compound; space group; theory; volume per atom [Å^3/atom]; lab value
In1 O6 Y3; Cmc2_1; r2SCAN meta-GGA; 13.8; -
Cs3B3O4(OH)4·2H2O; Cmc2_1; r2SCAN meta-GGA; 11.9; -
Pb7 S19 Sb8; C2/c; r2SCAN+rVV10; 25.6; volume = 25.47 Å³/atom (diffraction)
C6H10O3N2·H2O; P1; r2SCAN+rVV10; 7.8; -
Cl3 Cs2 K1; P-3m1; r2SCAN+rVV10; 37.4; -
Pt1 Rh2 Ru1; C2/m; r2SCAN meta-GGA; 14.0; -
Na4HgTl3; P-4m2; r2SCAN meta-GGA; 25.5; -
Pa6PS5; C2/m; r2SCAN meta-GGA; 21.1; -
Hf1 Mg2 Pd3; Cmmm; r2SCAN meta-GGA; 16.8; -
Bi4Mn3ScO12; C2; r2SCAN+U; 12.8; -
Bi2 Eu1; I4_1/amd; r2SCAN+rVV10; 31.2; -
Br5 Cu1 K1 Pu1; C2/c; r2SCAN+U; 34.5; -